Calculated properties

DFT-r2SCAN run on TiRh₂Pt₅BeSi [I4mm] finished: atomic volume = 14.4 Å^3/atom
DFT-r2SCAN run on chalcopyrite ZnGeAs2 [I-42d] finished: atomic volume = 22.6 Å^3/atom [expt.: volume = 22.40 Å³/atom (diffraction)]